{"compound": "ZnMn2O4", "space_group": "I41/amd", "experimental value": "band gap 1.7 eV (spinel, p-type)", "method": "B3LYP", "calculated band gap [eV]": 3.36}
{"compound": "BaSrTi2O6 (BST50)", "space_group": "Fm-3m, No. 225", "experimental value": "Ba0.5Sr0.5TiO3 (alloy, Pm-3m): optical gap 3.2 eV (film, spin-coated at 8000 rpm on Si(100), annealed 850 C, reflectance Tauc plot)", "method": "PBE", "calculated band gap [eV]": 1.81}
{"compound": "gurimite (barium orthovanadate)", "system": "using the r²SCAN-relaxed structure", "experimental value": "optical gap 3.57 eV (powder, diffuse reflectance edge)", "method": "HLE17", "calculated band gap [eV]": 3.82}
{"compound": "AlOCl", "space_group": "Pmmn", "method": "HSE06+D3", "calculated band gap [eV]": 7.59}
{"compound": "Fe2B2O5 (iron pyroborate)", "space_group": "P-1, No. 2", "system": "using the r2SCAN+U-optimized structure", "experimental value": "band gap 3.6 eV (absorption edge from diffuse reflectance)", "method": "LC-ωPBE", "calculated band gap [eV]": 9.44}
{"compound": "Sn2K2S5", "space_group": "C2/c, No. 15", "experimental value": "band gap 2.36 eV (monoclinic)", "method": "rVV10", "calculated band gap [eV]": 1.23}
{"compound": "ZrGeTe4", "space_group": "Cmc21, No. 36", "system": "geometry: r2SCAN-rVV10", "experimental value": "band gap 0.5 eV (photoresponse onset)", "method": "DD-r²SCANH", "remark": "without spin–orbit coupling, which may invert its bands", "calculated band gap [eV]": 0.77}
{"compound": "Th2S3 (thorium sesquisulfide)", "space_group": "Pnma, No. 62", "method": "rev-vdW-DF2", "calculated band gap [eV]": 0.00}
{"compound": "InKSe2", "space_group": "C2/c, No. 15", "system": "geometry: r2SCAN-rVV10", "experimental value": "InKSe2 (C2/c): optical gap 2.71 eV (at an unstated temperature, from a Tauc plot of absorption, on a film)", "method": "LC-ωPBE", "calculated band gap [eV]": 7.19}
{"compound": "alpha-antimony tritelluride", "system": "geometry: r2SCAN-rVV10", "experimental value": "band gap 0.3 eV (300 K)", "method": "GLLB-SC", "calculated band gap [eV]": 0.41}
{"compound": "α-zinc molybdate", "experimental value": "optical gap 3.96 eV (roughly, as the cut-off of a 2 mm thickness, at an unstated temperature, by optical transmission, on a single crystal)", "method": "HSE06+D3", "remark": "D3 may have made this false", "calculated band gap [eV]": 5.29}
{"compound": "rhombohedral caesium germanium iodide", "system": "geometry: r2SCAN-rVV10", "experimental value": "band gap 1.6 eV", "method": "QSGW", "calculated band gap [eV]": 1.71}
{"compound": "Td-tungsten telluride", "experimental value": "WTe2 (1T' monolayer, Pmn21): band gap 0.06 eV (monolayer, film, ARPES)", "method": "PBE0", "calculated band gap [eV]": 0.00}
{"compound": "orthorhombic potassium cyanide", "space_group": "Pmmn, No. 59", "method": "r²SCAN0", "calculated band gap [eV]": 8.02}
{"compound": "YbNaS2", "space_group": "R-3m, No. 166", "system": "using the r²SCAN-relaxed structure", "experimental value": "optical gap 2.7 eV (roughly, at an unstated temperature, by optical absorption)", "method": "HISS", "calculated band gap [eV]": 2.93}
{"compound": "NaBaP3O9", "space_group": "P212121", "method": "optB88-vdW", "calculated band gap [eV]": 5.50}